Computed values

| crystal | symmetry | case | functional | remark | result | lab value |
|---|---|---|---|---|---|---|
| rhombohedral ZnHgTe2 | R3m | ε_biax = -1% in the (0001) plane | DFT (PBE) | - | lowest zone-center optical phonon frequency (negative if imaginary) 27.63 cm^-1 | - |
| hexagonal YNb3C3 | P-6m2 | ε_biax = +3% in the (0001) plane | WC | - | DOS near EF (about ±0.2 eV) 1.092 states/eV per atom | - |
| hexagonal CoFe | P-6m2 | ε_biax = -1.5% in the (0001) plane | r2SCAN meta-GGA | - | DOS near EF (about ±0.2 eV) 0.928 states/eV per atom; mean magnitude of the group velocity on the Fermi surface 3.416 10⁵ m/s; near-EF spin polarization -72.53 %; highest spin moment of any atom 2.766 μ_B; E_strain 7.970 meV per atom; ⟨σ∥⟩ (tension positive) -7.697 GPa | unstrained CoFe (CuZn type, Pm-3m): ordered moment 3 μB (for Fe, ordered state) |
| orthorhombic GeSiO4 | Cmmm | ε_biax = +0.75% in the (001) plane | DFT (PBE) | without LO-TO splitting | maximum zone-center phonon frequency (no LO-TO splitting) 840 cm^-1 | - |
| orthorhombic Ti2GaAl | Cmmm | uniaxial [010] strain of +1.5% | r2SCAN meta-GGA | - | average volume per atom 15.8 Å3/atom | - |
| PbZnSe2 | R-3m | -3.6% biaxial strain in the (0001) plane | SevenNet-l3i5 (machine-learned potential) | without LO-TO splitting | maximum zone-center phonon frequency (no LO-TO splitting) 151 cm^-1 | - |
| orthorhombic LuCoSn4 | Cmmm | - | DFT (PBE) | - | formation energy -0.26 eV per atom | - |
| aluminum arsenide | - | ε_biax = +0.5% in the (001) plane | CHGNet 0.3.0 (machine-learned potential) | without LO-TO splitting | maximum zone-center phonon frequency (no LO-TO splitting) 179 cm^-1 | unstrained AlAs (zinc blende, F-43m): highest zone-centre phonon 363 cm⁻¹ (Raman) |
| rhombohedral La2Ag4ZnPb | R-3m | - | DFT (PBEsol) | - | DOS near EF (about ±0.2 eV) 0.409 states/eV per atom | - |
| A-type praseodymium(III) oxide | P-3m1 | ε_biax = -2% in the (10-10) plane | DFT (PBE) | - | total magnetic moment per atom 0.80 μB/atom | - |
| MgZnO2 | R-3m | +1% uniaxial strain along [11-20] | rigid-ion Morse (force field) | - | average volume per atom 9.3 Å3/atom | - |
| wurtzite SiGe | P63mc | -1.5% uniaxial strain along [11-20] | HSE06 hybrid DFT | - | calculated minimum direct band gap 1.046 eV | - |